tetragonal SnRb2Cl4Br2 in I4/mmm by DFT (r2SCAN) → electron effective mass 0.47 mₑ
tetragonal CuPtCo in P4/nmm by DFT (LDA) → N(E) within ~0.2 eV of EF 0.784 states/eV per atom, near-EF spin polarization -45.45 %, largest local spin magnetic moment μ_spin 1.754 Bohr magnetons
trigonal ordered In0.25Ga0.75Sb0.75As0.25 in P3m1 by BEEF-vdW → cell volume per atom 30.7 Å³ per atom
monoclinic Sr2CN2BrI in Cm, lattice fixed to that of Ba2CN2BrI by DD-r²SCANH → computed smallest valence-to-conduction band gap at the same k-point 6.427 eV
delta1-molybdenum mononitride by PET-OMAD-S (machine-learned potential) → G_VRH 120.4 GPa, aggregate Young's modulus Y (VRH) 321.6 GPa, elastic constant C11 484.7 GPa, elastic constant C12 195.0 GPa, elastic constant C13 259.9 GPa, elastic constant C33 565.7 GPa [expt.: MoN (P63mc): shear modulus = 190 GPa (ultrasonic sound velocities)]
tetragonal ZnY2Sb4 in P-4m2 by optB88-vdW → N(E) within ~0.2 eV of EF 0.347 states/eV per atom
cubic Al2RhRu in Fm-3m, lattice fixed to that of RuNiAl2 by LDA (VWN) → computed band gap Eg 0.00 eV
rhombohedral ScGdO2 in R-3m, at 12 GPa by DFT (r2SCAN) (remark: without LO-TO splitting) → top zone-centre optical mode 692 cm⁻¹
orthorhombic ZrRb2ClI2Br3 in Fmm2 by mBEEF → hole effective mass (harmonic mean over directions) 1.120 mₑ
tetragonal AgBaSeF in P4/nmm by DFT-PBEsol (remark: without LO-TO splitting) → top zone-centre optical mode 263 cm⁻¹
rhombohedral TaAu3SSe3 in R3m by DFT (LDA) (remark: doubtful) → ε(0) 9.4
rhombohedral GaGd3O6 in R3 by DFT (r2SCAN) (remark: doubtful) → hole effective mass (harmonic mean over directions) 3.050 mₑ
tetragonal silver thioaluminate (AgAlS2) in P-4m2, at 1.5 GPa by DFT-PBEsol (remark: without LO-TO splitting) → top zone-centre optical mode 466 cm⁻¹
Be2Cd2ZnTe5 in R3m by PET-OMat-S+D3(BJ) (machine-learned potential) → G_VRH 20.06 GPa, aggregate Young's modulus Y (VRH) 52.82 GPa, elastic constant C11 74.19 GPa, elastic constant C12 30.80 GPa, elastic constant C13 31.19 GPa, elastic constant C33 101.7 GPa
rhombohedral CdPb3S2Se2 in R3m by DFT-PBEsol → computed smallest valence-to-conduction band gap at the same k-point 0.393 eV
trigonal Ba3STe2 in P-3m1 by DFT-PBEsol → heat of formation -1.87 eV/atom
monoclinic TaHfGe4 in C2/m by DFT-PBEsol → lowest zone-center optical phonon frequency (negative if imaginary) 105.1 cm⁻¹
hexagonal NaKS in P63/mmc by MACE-MPA-0 (machine-learned potential) → compression modulus 23 GPa
NaGaGeSe4 in I-4 by DFT-PBEsol → elastic constant C33 22.47 GPa, elastic constant C44 11.42 GPa, highest phonon frequency at q = 0 for the cell used in the calculation 281.1 cm⁻¹, Voigt-Reuss-Hill Poisson ratio ν_VRH 0.326, longitudinal acoustic velocity (polycrystalline average) 2.707 km/s, polycrystalline shear wave velocity 1.375 km/s
MgZn2O3 in P3m1, +2% biaxial strain in the (0001) plane by DFT-PBEsol → lowest zone-center optical phonon frequency (negative if imaginary) 79.87 cm⁻¹, average κL at 300 K 31.85 W m-1 K-1, κph(300 K) perpendicular to the c axis 35.25 W m-1 K-1, c-axis component of the lattice thermal conductivity tensor at 300 K 25.03 W m-1 K-1, mean κ_lat of the monoisotopic crystal at T = 300 K 33.98 W m-1 K-1
monoclinic ZnCd5Se3STe2 in Cm by CAM-B3LYP → computed band gap Eg 3.65 eV
trigonal Pt3Se4Te2 in P3m1 by HSE06+D3(BJ) (remark: without LO-TO splitting) → top zone-centre optical mode 233 cm⁻¹
tetragonal Sr5Sb2OTe in P4/mmm by DFT (LDA) → cell volume per atom 30.6 Å³ per atom
delta-AuSn in P63/mmc, -1% uniaxial strain along [0001] by hybrid DFT (HSE06) → lowest zone-center optical phonon frequency (negative if imaginary) 51.21 cm⁻¹